Crystal, Symmetry, System, Theory, Remark, Result, experiment
zinc-blende Sn0.5Ge0.5, -, "point defect Bi_Sn, 1 in every 16 substituted", DFT-PBE, -, lattice constant a 6.237 Å; mean distance from the doped site to its 4 nearest neighbours 2.810 Å; change in volume per atom 1.534 %, -
copper monoxide, -, "(101) film, thickness: approx. 8 Å", DFT-r2SCAN, -, work function 5.5 eV, -
LaScH4, R-3m, "(11-20) surface, 3.7 Å film", PET-OMat-S (machine-learned potential), -, surface energy 0.7 J/m2, -
HfZrTi3MoN6, Cm, -, DFT-PBEsol, -, energy of formation -1.7 eV/atom, -
ordered Sc0.25Al0.75N, Cm, "point defect Ca_Sc (site 2 of 2), 1 in every 4 substituted", MACE-MPA-0 (machine-learned potential), -, substitution energy 3.1 eV, -
NbWTe4, P-6m2, "point defect I_Te (next to 3 Nb), 1 in every 16 substituted", rev-vdW-DF2, -, lattice constant a 3.599 Å; lattice constant c 14.03 Å; mean distance from the doped site to its 3 nearest neighbours 2.858 Å; change in volume per atom 0.859 %, -
Hf2SnSiO8, I-4m2, "point defect V_Sn×, 48-atom host supercell", WC, -, calculated widest gap near the Fermi level 2.402 eV; calculated gap between filled and empty levels 0.000 eV, -
MgP2TiS6, C2, "sheet, 2 layers", DFT-r2SCAN, not the ground state; doubtful: it includes the strain energy of another functional's geometry, cleavage energy 0.0 J/m2, -
VGe2Sb (11-20) surface, R3m, 5.5-Å-thick slab, PET-MAD-S 1.6 (machine-learned potential), -, surface energy 0.7 J/m2, -
vacancy-ordered double perovskite cesium hexachlorostannate(IV), Fm-3m, "(111) face, 6.2-Å-thick slab", PBEsol+D3(BJ), -, electron affinity 3.8 eV, -
hexagonal cadmium(II) sulfide (11-20) surface, -, 12.6-Å-thick slab, DFT-PBE, -, electron affinity 4.5 eV, "CdS (P63mc): electron affinity 4.8 eV (single crystal, photoemission)"
TlIn3SbBi3, Amm2, "point defect Zn_In (4-fold site), x_Zn = 8.33%", DFT-PBE, -, density of states within about 0.4 eV of the Fermi level 0.435 states/eV per atom, -
face-centered cubic zirconium (001) surface, -, 6.7-Å-thick slab, DFT-PBEsol, -, calculated band gap 0.0 eV, "bulk Zr (P63/mmc): band gap 0 eV (a metal, no gap)"
Y2In (11-20) surface, P6_3/mmc, 5.3-Å-thick slab, vdW-DF-C09, -, work function 2.8 eV, -
Fe3Co (010) surface, Cmmm, 6.0-Å-thick slab, PET-OMat-S (machine-learned potential), -, surface energy 2.4 J/m2, -
YInAlN3, P3m1, "point defect Ti_Al, 1 in every 9 substituted", PET-OMat-S (machine-learned potential), -, substitution energy -1.0 eV, -
HfTaS2Te2, P2/m, "sheet, number of layers: 1", PBE+D3(BJ), -, mean distance to the nearest neighbour 2.604 Å; height between the outermost atoms 3.916 Å; lattice constant a 3.545 Å; lattice constant b 6.233 Å, -
AlAg, P4/mmm, -, PBE+D3(BJ), doubtful, energy of mixing from Al and Ag in the Fm-3m structure -6.369 meV/atom, -
InAl3As4, Cm, -, DFT-PBEsol, -, volume 24 Å³/atom, -
ordered Hf0.2Zr0.8, P-6m2, "point defect Y_Hf, x_Y = 16.7%", r2SCAN+D3(BJ)-ATM, -, density of states within about 0.4 eV of the Fermi level 0.932 states/eV per atom, -
MnZn, Pm-3m, -, DFT (LDA), -, density of states within about 0.4 eV of the Fermi level 0.607 states/eV per atom; spin polarisation near the Fermi level -48.98 %; largest spin moment on one atom 2.772 μB, "Mn0.50Zn0.50 (alloy, β1, CsCl type, Pm-3m): ordered moment 3.4 μB (for Mn, canted, total Mn moment, neutron diffraction)"
Mn3Ni6InGa2 (10-10) surface, P-3m1, 7.2-Å-thick slab, DFT-PBE, -, net moment 1.1 μB/atom, -
Ru3Ga4, C2/m, -, MACE-MPA-0 (machine-learned potential), -, volume 18 Å³/atom, -
Ru3Pt (111) surface, Pm-3m, 6.6-Å-thick slab, DFT-PBEsol, -, surface energy 2.5 J/m2, -
Ga5AlAs6, P3m1, "point defect In_Ga (site 3 of 5), 1 in every 15 substituted", DFT-PBEsol, -, lattice constant a 4.024 Å; lattice constant c 19.90 Å; mean distance from the doped site to its 4 nearest neighbours 2.599 Å; change in volume per atom 1.122 %, -
anatase hafnium dioxide, I4_1/amd, "point defect V_Hf×, 30-atom host supercell", DFT-PBEsol, -, net spin moment of the cell 4 μB; largest spin moment on one atom 0.516 μB, -
zinc(II) chloride (100) surface, Pna2_1, 9.6-Å-thick slab, PET-OMat-S+D3(BJ) (machine-learned potential), -, surface energy 0.4 J/m2, -
Be2Cd2HgTe5 (11-20) surface, R3m, 8.6-Å-thick slab, DFT (LDA), -, mean distance to the nearest neighbour 2.556 Å; distance between the film's outermost nuclei 7.548 Å; shortest distance between two atoms 2.348 Å, -
MgMnGe, -, "(001) film, around 13 angstroms thick, outermost magnesium swapped out for cadmium", DFT-PBE, -, net moment 0.7 μB/atom, -
ordered In0.5Ga0.5Se, R3m, "sheet, number of layers: 1", PBE0@PBE, -, calculated band gap 3.0 eV, -
TiSiC2, P3m1, -, PET-OMAD-S+D3(BJ) (machine-learned potential), -, lowest optical phonon at the zone centre (negative if imaginary) 95.46 cm⁻¹, -
cubic KBH4, F-43m, "(001) surface, 10.0 Å film", MACE-MPA-0 (machine-learned potential), -, surface energy 0.2 J/m2, -